DFT results

Within r2SCAN meta-GGA, a H_i center in rhodium monoboride (space group P6_3/mmc) is found to have a binding energy for single-H insertion of -1.82 eV, a V(host + one H atom) − V(host) of 3.2 Å3 and a difference in total cell magnetic moment (with minus without one interstitial H atom) of 0.00 μB.
Within r2SCAN meta-GGA, Y5Cl (space group P-3m1) is found to have a ρ of 4.38 g/cm3, an atomization energy per atom of 4.17 eV atom⁻¹ and a total DOS at the Fermi energy of 0.922 per eV per atom.
Within HSE06 hybrid DFT, Cs2IBr (space group P4/mmm) is found to have a calculated lowest direct bandgap of 5.01 eV.
Within VASP (PBEsol, Makov-Payne), 90%-Al AlGaN with Si doping of 10^17.6/cm³ at a growth temperature of 1300 °C and a relative chemical potential Δμ(N) of −1.1 eV is found to have a base-10 logarithm of the conduction-band electron density in cm⁻³ of 17.39, a log10 of the concentration of fixed negative charges in cm⁻³ of 16.7 and a donor supersaturation of -0.894 eV.
Within r2SCAN meta-GGA, PrZrN2 (space group R-3m) is found to have a heat of formation of -1.74 eV atom⁻¹.
K4Pt2B (space group I4/mmm) was studied in r2SCAN meta-GGA, where its magnetic moment equals 0.00 μB/atom.
dysprosium vanadate (space group P6_222) was studied in GGA-PBEsol, where its ρ equals 4.92 g/cm3.
Ca in Ga19In17N36 (400 nm thick, doping 1E17 cm-3) was studied in VASP (PBE), where its E_t − E_v equals 0.1516 eV, its log10 of the Shockley–Read–Hall lifetime equals -3.45 s, its voltage at open circuit equals 1.44 V and its solar cell efficiency equals 17.9 %.
Within r2SCAN meta-GGA, InSnF3 (space group R-3) is found to have a maximum eigenvalue of the hole effective-mass tensor of 0.96 m_e, a splitting between the top two valence bands at the VBM of 0.84 eV, a minimum energy separation to the next conduction band for states near the CBM of 0.77 eV, a smallest energy separation to the next band among states near the valence band maximum of 0.39 eV, a magnitude of the exchange splitting of the conduction band edge of 0.00 eV and a splitting between the spin-up and spin-down valence band maxima of 0.00 eV.
CuGaSe2 grown at 350 °C (anion share 1, Cu share 1) with Li at a doping level of 10^15 cm⁻³ was studied in VASP (PBEsol with hybrid band edges), where its log10 of the hole concentration in cm⁻³ equals 16.40, its log₁₀(compensating charge density/cm⁻³) equals 18.75 and its chemical potential excess over saturation equals -0.823 eV.
CsCl-type potassium iodide was studied in a fit to the RPA's screening (on r²SCAN's bands), where its screening wave vector equals 1.18 Å⁻¹.
Sb in Cu at 330 °C and −1.5 GPa was studied in PBEsol barriers and modes in the five-frequency model (remark: positive pressure is hydrostatic tension), where its log10 solute diff. coeff. (cm2/s) equals -17.01.
Within GGA-PBEsol, NpOsB4 (space group Cmmm) is found to have a ΔE(f → empty bands) in the Hubbard-I limit of 0.3 eV.
rutile platinum dioxide was studied in r2SCAN meta-GGA, where its magnetic moment equals 0.00 μB/atom.
Within r2SCAN meta-GGA, titanite-type CaSi2O5 (space group C2/c) is found to have a volume per atom of 10.0 Å³ per atom. When it is measured, the volume is 10.00 Å³/atom (diffraction).
nickel beryllide (space group Pm-3m) was studied in GGA-PBE, where its ρ equals 6.31 g/cm3, its formation energy ΔE_cp relative to the most competing phases equals -148 meV per atom, its atomization energy per atom equals 4.71 eV atom⁻¹ and its total DOS at the Fermi energy equals 0.54 per eV per atom. Experimentally, NiBe (Pm-3m) has a density of 6.25 g/cm³ (B2).
TaRhTe2 (space group P3m1) was studied in r²SCAN+rVV10, where its formation energy E_f of the most favorable swap defect between two different elements equals 4.66 eV.
Within VASP (PBEsol), B-doped Si with a dopant concentration of 4×10¹⁴/cm³ and +0.6% strain (remark: the next with an even envelope) is found to have a spacing to the next energy level of 24.9 meV.
Within r²SCAN+rVV10, MgTeO4 (space group P2_1/c) is found to have a volume per atom of 11.1 Å³ per atom.
Si: silicon with 1 B added and 3 Si removed, structure 4d1651 was studied in our DFT code (PBEsol), where its energy relative to the starting structure equals -1.07 eV.
CHA-type silica (start: r²SCAN) was studied in GW (G₀W₀@r²SCAN), where its calculated band gap equals 10.11 eV. In experiments on SiO2 (quartz, P3121), the band gap is 9.3 eV (single crystal, 298 K, indirect).
The (01-12) surface of TbLuCl6 (space group R-3) was studied in r²SCAN+rVV10, where its CO adsorption energy with the functional used in this calculation equals -0.73 eV.
Ca5HO4 (space group I4/m) was studied in r²SCAN+rVV10, where its magnetic moment equals 0.00 μB/atom.
Within an estimate of Eu²⁺'s light (r²SCAN+U ΔSCF and a learned potential's force constants, scaled to measurement), potassium sodium hexafluorosilicate (space group F-43m) is found to have an estimated Eu²⁺ 5d–4f emission energy of 3.16 eV.